DFT results

Task: estimate the r2SCAN result for ZrSc2Pt3Pd3In3 (space group Imm2, orthorhombic) (-2% equibiaxial strain in (100)).
Answer: volume 17.3 Å³ per atom

Task: estimate the PBEsol result for orthorhombic yttrium indium oxide (-1.6% equibiaxial strain in (010)) (remark: without LO-TO splitting).
Answer: highest zone-center phonon 641 cm⁻¹
Experiment gives unstrained YInO3 (P63cm) a highest zone-centre phonon of 611 cm⁻¹ (powder, 295 K, Raman).